Calculated properties

## Y2Mo3Si4 (P21/c)
DFT-LDA results
formation energy: -0.75 eV per atom

## hexagonal K2GeF6 (No. 186)
r2SCAN meta-GGA results
formation energy: -3.00 eV per atom
experiment: K2GeF6 (P-3m1): formation enthalpy = -2603 kJ/mol (at 298 K, by solution calorimetry)

## Pt4 Sc5 Si6 (No. 71)
r2SCAN meta-GGA results
formation energy: -1.16 eV per atom

## NbPd6Al (P4/mmm)
r2SCAN meta-GGA results
formation energy: -0.56 eV per atom

## Mg3MoO6 (R-3)
r2SCAN meta-GGA results
formation energy: -2.64 eV per atom

## ordered Hg0.75Cd0.25Te (No. 121)
r²SCAN+rVV10 results
formation energy: -0.25 eV per atom

## BaNb4O11 (P6322)
r2SCAN meta-GGA results
formation energy: -3.00 eV per atom

## Co5 Fe4 (No. 139)
r²SCAN+rVV10 results
formation energy: -0.20 eV per atom

## Al3 Pr4 Si1 (No. 25)
r2SCAN meta-GGA results
formation energy: -0.54 eV per atom

## K1 N3 Si2 (No. 36)
r2SCAN meta-GGA results
formation energy: -1.11 eV per atom

## Eu1 La1 N2 (No. 166)
r²SCAN+rVV10 results
formation energy: -1.37 eV per atom

## As4 Cd1 In4 S1 (No. 160)
r²SCAN+rVV10 results
formation energy: -0.43 eV per atom

## Hf3Ni2Si3 (Cmcm)
DFT-LDA results
formation energy: -0.95 eV per atom

## Cd3 Sb16 Sn8 V1 Zn4 (No. 1)
r²SCAN+rVV10 results
formation energy: -0.03 eV per atom

## As1 Bi1 Pb1 Zn1 (No. 160)
r²SCAN+rVV10 results
formation energy: 0.09 eV per atom

## Nb1 O8 V3 (No. 38)
r²SCAN+U results
formation energy: -2.64 eV per atom